Calculated properties

Crystal, Symmetry, Case, lab value, Method, Remark, Volume per atom [Å3/atom]
orthorhombic InVO₄, Cmmm, -, InVO4 (Cmcm): volume = 13.53 Å³/atom (diffraction), PET-OMat-S (machine-learned potential), -, 11.8
CsCl-type LiAg, Pm-3m, -, volume = 15.90 Å³/atom (diffraction), PW91, -, 16.0
cubic Mn₃As₄O₆F₆, I4̄3m, -, -, PBE+U, -, 15.7
H2Zn2SiO5, Imm2, -, volume = 11.48 Å³/atom (diffraction), GGA-PBEsol, -, 11.5
cubic AgAl, P2₁3, -, AgAl (R-3m): volume = 17.18 Å³/atom (diffraction), r2SCAN+SOC, -, 16.6
monoclinic KNaNiF₅, C2/m, -, -, PBE+U, -, 14.0
orthorhombic BaSrHf₂O₆, Imm2, P = 20 GPa, -, GGA-PBEsol, -, 12.6
Pb4SSe3, P4/mmm, -, -, PET-OMat-S (machine-learned potential), -, 29.3
tetragonal SnSi₄C₅, I4̄m2, -, -, GGA-PBEsol, -, 11.4
monoclinic Tl₆PSbO₆, Cm, -, -, GGA-PBE, -, 25.0
tetragonal CoNiAl₂, P4/mmm, -2.4% equibiaxial strain in (110), -, GGA-PBEsol, -, 11.4
tetragonal LuCoF₆, P4₂/mcm, -, -, PBE+U, -, 11.7
tetragonal In₂AsSb, P4̄m2, P = 3 GPa, -, RPBE, -, 32.4
RuNi6Al, P4/mmm, -, -, GGA-PBE, -, 11.6
tetragonal SrZrO₃, I4/mcm, -, SrZrO3 (Pnma): volume = 13.79 Å³/atom (diffraction), vdW-DF-C09, -, 13.8
cubic PrB₆, Pm3̄m, -, volume = 10.00 Å³/atom (diffraction), GGA-PBEsol, not the ground state, 9.8